AM05 run on Ga2TeS (P4/mmm) (remark: doubtful) finished: average v_F = 8.992 10⁵ m/s
PET-MAD-S 1.6 (machine-learned potential) run on Sr2PtPdPb4 (Amm2) finished: compression modulus = 44 GPa
HSE06 run on trigonal In2ZrF6 (P-31m, No. 162), pressurized to 3 GPa finished: calculated E_g (direct) = 2.555 eV
DD-RSH-CAM run on SrMg2Ti2O7 (Cm) finished: calculated electronic band gap = 5.13 eV
r2SCAN run on monoclinic Sr5LaN4 (C2/m, No. 12), (100) in-plane biaxial strain of +1% (remark: doubtful: the average over energy may be far from the value at the Fermi level itself, and can even change the other way) finished: DOS near E_F (about ±0.2 eV) = 0.281 states/eV per atom
vdW-DF2 run on tetragonal CuSbN2 (I-42d, No. 122) finished: lowest zone-center optical phonon frequency (negative if imaginary) = 75.06 cm^-1
r2SCAN run on zircon-type ScPO4 (I4_1/amd, No. 141) finished: directionally averaged hole effective mass (harmonic mean) = 2.435 mₑ
rVV10 run on monoclinic C3H3IN2O3 (P2_1/m, No. 11), pressurized to 4.5 GPa finished: calculated electronic band gap = 2.09 eV
HSE06 run on cubic Pd3In (Pm-3m, No. 221), +3.6% biaxial (110) strain at constant perpendicular cell length finished: DOS near E_F (about ±0.2 eV) = 0.414 states/eV per atom, average v_F = 6.288 10⁵ m/s
PET-OMAD-S (machine-learned potential) run on In5Al3PSb7 (Pmm2) finished: compression modulus = 47 GPa
rMS-RPBEl run on orthorhombic Ag7Sn (Fmmm, No. 69) finished: DOS near E_F (about ±0.2 eV) = 0.246 states/eV per atom
MACE-MPA-0 (machine-learned potential) run on ScTi5Fe4Cu2 (I4/mmm) finished: compression modulus = 139 GPa
HSE06 run on monoclinic NaCrHfTe4 (Cm, No. 8), opposite spins on successive (001) layers finished: net magnetization = 0.00 μB per atom
PBEsol run on cubic CrAl (Pm-3m, No. 221) finished: cell parameter a = 3.016 Å, density = 4.779 g cm⁻³, ⟨d_NN⟩ = 2.612 Å
AM05 run on monoclinic Cd3Sn2S3Te2 (Cm, No. 8), keeping the Pb3Sn2S3Te2 lattice (remark: doubtful: the gap is so narrow that the bands may be crossed or inverted) finished: calculated E_g (direct) = 0.286 eV
LDA run on cubic CeGa (Pm-3m, No. 221) (remark: doubtful: it includes the strain energy of another functional's geometry) finished: relative total energy (Cmcm phase taken as zero) = -6.49 meV per atom
PET-OMat-S (machine-learned potential) run on tetragonal V3Ag2 (I4/mmm, No. 139) finished: C44 = 47.29 GPa, ν_H = 0.369, longitudinal sound velocity v_l (polycrystalline) = 4.582 km/s, v_t (polycrystal) = 2.090 km/s, Debye temperature from elastic constants = 282.6 K
PBEsol run on KCdInCl6 (P312) finished: conduction-band effective mass = 0.57 mₑ
mTASK run on orthorhombic FeSi2 finished: directionally averaged hole effective mass (harmonic mean) = 0.271 mₑ; vs experiment: hole mass = 0.9 m_e (multi-band fit to Udono's measured conductivity)
PBEsol run on Sr2Ca2AsBiO (I4mm), -1.5% biaxial strain in the (110) plane (remark: doubtful) finished: directionally averaged hole effective mass (harmonic mean) = 0.260 mₑ
HSE06+D3 run on monoclinic AsOF (Cc, No. 9), pressurized to 2 GPa finished: cell parameter a = 4.451 Å, lattice constant b = 9.194 Å, lattice parameter c = 4.495 Å, density = 3.978 g cm⁻³, ⟨d_NN⟩ = 1.775 Å, min. F–1NN distance = 1.787 Å
AK13 run on orthorhombic Cu4Lu4Se7S (Imm2, No. 44) finished: conduction-band effective mass = 0.40 mₑ
TASK run on monoclinic Zn2LuSbO6 (C2/m, No. 12) (remark: doubtful) finished: directionally averaged hole effective mass (harmonic mean) = 1.404 mₑ
PBEsol run on tetragonal MnRu2Al3 (P4/mmm, No. 123), keeping the MnFe2Al3 lattice finished: net magnetization = 0.33 μB per atom